HfSnTe4 (#12) by DFT (r2SCAN) (remark: doubtful: it includes the strain energy of another functional's geometry) => formation energy -0.53 eV/atom
SrAgBi (#186) by DFT (r2SCAN) => volume 30.2 Å³/atom [measured: SrAgBi (P63/mmc): volume 29.10 Å³/atom (diffraction)]
delta-Sb2Te, +0.8% uniaxial strain along [1-100] by r2SCAN+D3(BJ) => lattice constant a 4.330 Å, lattice constant c 17.70 Å, density 6.466 g/cm³, mean distance to the nearest neighbour 2.980 Å, shortest distance from Te to its first shell of neighbours 3.003 Å, longest distance from Te to its first shell of neighbours 3.168 Å [measured: unstrained Sb2Te (P-3m1): a = 4.272, c = 17.633 Å]
ordered Mg0.25Zn0.75S (#215), -4.5% biaxial strain in the (001) plane by SCAN => theoretical smallest direct gap 2.925 eV [measured: Mg0.25Zn0.75S (alloy, P63mc): band gap 3.95 eV (film, 300 K, optical transmission)]
Ga3BP4 (R3m) by rVV10 => volume 18.8 Å³/atom
ordered Al0.5InGa0.5O3 (#187) by hybrid DFT (HSE06) => theoretical band gap 3.57 eV
Rh5Pb3 (#65) by PET-OMat-S (machine-learned potential) => bulk modulus 137 GPa
TiAgF6 (#2), +1.5% biaxial strain in the (001) plane by DFT (PBEsol) => largest spin moment on one atom 0.594 μB, energy relative to the unstrained cell 0.296 meV/atom, mean in-plane stress, positive in tension 0.212 GPa
GeSi5 (#156) by Tersoff (force field) => volume 20.4 Å³/atom
Ta2CoRu5 (I4/mmm), at 3 GPa by hybrid DFT (HSE06) => lowest optical phonon at the zone centre (negative if imaginary) 73.39 cm⁻¹
BaCdIn3 (#119), +1% uniaxial strain along [100] by PET-MAD-S 1.6 (machine-learned potential) => lowest optical phonon at the zone centre (negative if imaginary) 28.83 cm⁻¹
ordered NbRhSb0.25As0.75 (#215) by MACE-MPA-0 (machine-learned potential) => lowest optical phonon at the zone centre (negative if imaginary) 61.29 cm⁻¹
ScAl4P5 (#82) by DFT (r2SCAN) => mean electronic relative permittivity 7.738, long-wavelength refractive index (mean over directions) 2.782
Ga2InAs3 (P3m1) by DFT (r2SCAN) => volume 24.6 Å³/atom
ordered AlP0.5As0.25Sb0.25 (#160), at 4 GPa by r2SCAN0 => theoretical smallest direct gap 2.459 eV
Ta2CrRu (Fm-3m), on the lattice of Ta2WRu by rMS-RPBEl => density of states within about 0.2 eV of the Fermi level 0.269 states/eV per atom, mean Fermi velocity 4.500 10⁵ m/s, largest spin moment on one atom 0.000 μB
ZrNiCdAl (#187), on the lattice of ZrNiAuAl by HSEsol => theoretical band gap 0.00 eV
CaIrRuGe2 (#119) by DFT (r2SCAN) => density 8.837 g/cm³, mean distance to the nearest neighbour 2.598 Å, lattice constant a 4.216 Å, lattice constant c 10.12 Å, mean distance from the Ir site to its 4 nearest neighbours 2.433 Å
SrAuAs (#194) by PET-OMAD-S (machine-learned potential) => volume 24.1 Å³/atom
ordered Sc0.4In0.2Al0.4N (#160) by SevenNet-0+D3(BJ) (machine-learned potential) => formation energy -1.28 eV/atom
ZrSnS2Te2 (#156) by DFT (LDA) (remark: without LO-TO splitting) => highest zone-center phonon 302 cm-1
RhIrNi2Al4 (#25) by HSEsol => theoretical band gap 0.00 eV
RbO3 (#4) by DFT (r2SCAN) => density of states within about 0.2 eV of the Fermi level 0.871 states/eV per atom
α-Ta2C, +1.6% biaxial strain in the (11-20) plane, other dimensions held by DFT (r2SCAN) => lowest optical phonon at the zone centre (negative if imaginary) 112.2 cm⁻¹